Computed values

hexagonal CdTe, +1.5% (11-20) biaxial strain by hybrid DFT (HSE06) → calculated direct gap Eg,dir 1.403 eV [experiment: CdTe (wurtzite, P63mc): band gap 1.53 eV (nanostructure, micro-photoluminescence)]
Cd1 Hg1 Mg1 Te4 Zn1 (space group #8), -3% (010) biaxial strain by r²SCAN+D4+SOC → calculated direct gap Eg,dir 0.848 eV